DFT results

Compound  Symmetry  System  Theory  Atomic volume [Å³/atom]  expt.
Hf2ZrGeO8  Pmm2  -  PET-OMat-S (machine-learned potential)  11  -
WTaSSe3  P3m1  -  r²SCAN+D3(BJ)  21  -
MgCd3Hg3Te7  R3m  -  PET-OMat-S (machine-learned potential)  36  -
BaB2ZrO6  R-3  -3% biaxial strain in the (0001) plane  GGA-PBEsol  13  unstrained BaB2ZrO6 (R3c): volume 13.07 Å³/atom (diffraction)